{"compound": "Ga2Al2N3P", "space_group": "P3m1", "method": "DFT (PBEsol)", "DOS within ~0.4 eV of E_F [states/eV per atom]": 0.075}
{"compound": "orthorhombic Pt2Ni18Mg3B6", "space_group": "Fmm2, orthorhombic", "system": "intermediate defect pair", "method": "DFT (PBE)", "remark": "doubtful", "DOS within ~0.4 eV of E_F [states/eV per atom]": 0.711}
{"compound": "cubic ordered Ta0.75Nb0.25", "space_group": "Fm-3m, cubic", "method": "DFT (PBE)", "DOS within ~0.4 eV of E_F [states/eV per atom]": 1.341, "Hill shear modulus [GPa]": 62.99, "Young's modulus (Voigt–Reuss–Hill average) [GPa]": 170.3, "highest phonon frequency at q = 0 for the cell used in the calculation [1/cm]": 183.8, "ΔE_mix vs. Im-3m Ta and Im-3m Nb [meV/atom]": 0.005, "ν (Hill average)": 0.352}
{"compound": "trigonal AlWTiC", "space_group": "P-3m1, trigonal", "system": "neutral tungsten vacancy (V_{W}), 32 atoms per supercell", "method": "PW91", "DOS within ~0.4 eV of E_F [states/eV per atom]": 0.330}
{"compound": "BaSrNb2O6", "space_group": "P4/mmm", "method": "SCAN", "remark": "doubtful", "DOS within ~0.4 eV of E_F [states/eV per atom]": 0.243}
{"compound": "rhombohedral Au4Ru", "space_group": "R-3m, rhombohedral", "system": "ruthenium-site platinum (Pt_{Ru}), +1.5% (0001) biaxial strain ({111} of the parent cubic lattice), 14.3% Pt-doped", "method": "r2SCAN meta-GGA", "DOS within ~0.4 eV of E_F [states/eV per atom]": 0.477, "spin polarization near the Fermi level [%]": -16.86, "net magnetic moment of the simulation cell (spin only) [μB]": 9.852, "maximum local spin moment [μB]": 1.467}
{"compound": "cubic Cd3Nb2P4", "space_group": "P-43m, cubic", "system": "cadmium-site magnesium (Mg_{Cd}), 1/12 substitution", "method": "r2SCAN meta-GGA", "DOS within ~0.4 eV of E_F [states/eV per atom]": 0.552}
{"compound": "WC-type NbN", "space_group": "P-6m2, hexagonal", "method": "LAK", "DOS within ~0.4 eV of E_F [states/eV per atom]": 0.082}
{"compound": "trigonal PbSi2Ge3", "space_group": "P3m1, trigonal", "method": "DFT (PBEsol)", "DOS within ~0.4 eV of E_F [states/eV per atom]": 0.168}
{"compound": "face-centered cubic Tc", "method": "rSCAN", "DOS within ~0.4 eV of E_F [states/eV per atom]": 1.026, "polarization-averaged intraband plasma energy [eV]": 10.70, "orientation-averaged ρλ product [10⁻¹⁶ Ω m²]": 3.485}
{"compound": "half-Heusler MnPtSn", "space_group": "F-43m", "method": "DFT (PBEsol)", "DOS within ~0.4 eV of E_F [states/eV per atom]": 0.569, "spin polarization near the Fermi level [%]": -12.21, "maximum local spin moment [μB]": 3.611, "lab value": "ordered moment 3.52 μB (cubic half-Heusler, for Mn, 2 K, powder neutron diffraction)"}
{"compound": "TiTaNb2N4", "space_group": "P3m1", "system": "neutral N vacancy (next to 3 Ta and 3 Ti), under +1.5% of biaxial strain in the (0001) plane, 32-atom cell", "method": "DFT (PBE)", "DOS within ~0.4 eV of E_F [states/eV per atom]": 0.360}
{"compound": "PtSTe", "space_group": "Cm", "method": "r2SCAN meta-GGA", "DOS within ~0.4 eV of E_F [states/eV per atom]": 0.250}
{"compound": "NiAs-type NiSe", "method": "DFT (PBEsol)", "DOS within ~0.4 eV of E_F [states/eV per atom]": 0.653}
{"compound": "orthorhombic NbPS", "space_group": "Immm, orthorhombic", "system": "neutral phosphorus interstitial (P_{i}), 30 atoms per supercell", "method": "DFT (PBE)", "DOS within ~0.4 eV of E_F [states/eV per atom]": 0.460}
{"compound": "tetragonal ordered CoNiAl1.5In0.5", "space_group": "I4mm, tetragonal", "method": "RPBE", "DOS within ~0.4 eV of E_F [states/eV per atom]": 0.541}
{"compound": "hexagonal Nb4C2PS", "space_group": "P-6m2, hexagonal", "system": "neutral sulfur vacancy (V_{S}), biaxially strained by +2.4% in the (0001) plane, cell of 32 atoms", "method": "DFT (PBE)", "DOS within ~0.4 eV of E_F [states/eV per atom]": 0.404}
{"compound": "trigonal Ti4CN3", "space_group": "P-3m1, trigonal", "method": "DFT (PBEsol)", "DOS within ~0.4 eV of E_F [states/eV per atom]": 0.284}
{"compound": "monoclinic WTi3Si8", "space_group": "C2, monoclinic", "system": "silicon-site indium (In_{Si}) (next to 2 Si and 4 Ti), 1/24 substitution", "method": "r2SCAN+SOC", "DOS within ~0.4 eV of E_F [states/eV per atom]": 0.360}
{"compound": "orthorhombic NiCo3Si8", "space_group": "Cmmm, orthorhombic", "system": "cobalt-site gold (Au_{Co}) (site 2 of 2), 1/6 substitution", "method": "AM05", "DOS within ~0.4 eV of E_F [states/eV per atom]": 0.203}
{"compound": "trigonal VTiHfN3", "space_group": "P-3m1, trigonal", "system": "titanium-site zirconium (Zr_{Ti}), with 25% zirconium", "method": "DFT (PBE)", "DOS within ~0.4 eV of E_F [states/eV per atom]": 0.531}
{"compound": "trigonal W3Ti2CN4", "space_group": "P3m1, trigonal", "system": "neutral tungsten-on-titanium antisite (W_{Ti}) (site 1 of 2), 40 atoms per supercell", "method": "optB88-vdW", "DOS within ~0.4 eV of E_F [states/eV per atom]": 0.319}
{"compound": "hexagonal Al9Fe2Ba", "space_group": "P6/mmm, hexagonal", "system": "iron-site manganese (Mn_{Fe}), 1/4 substitution", "method": "r2SCAN meta-GGA", "DOS within ~0.4 eV of E_F [states/eV per atom]": 0.402, "spin polarization near the Fermi level [%]": -38.27, "net magnetic moment of the simulation cell (spin only) [μB]": 4.309, "maximum local spin moment [μB]": 2.399}
{"compound": "orthorhombic Pt2ThSi2", "space_group": "Immm, orthorhombic", "system": "platinum-site iron (Fe_{Pt}), doped with 25% iron and biaxially strained by -1.2% in the (100) plane", "method": "r2SCAN meta-GGA", "DOS within ~0.4 eV of E_F [states/eV per atom]": 0.497, "spin polarization near the Fermi level [%]": -4.39, "net magnetic moment of the simulation cell (spin only) [μB]": 1.989, "maximum local spin moment [μB]": 1.994}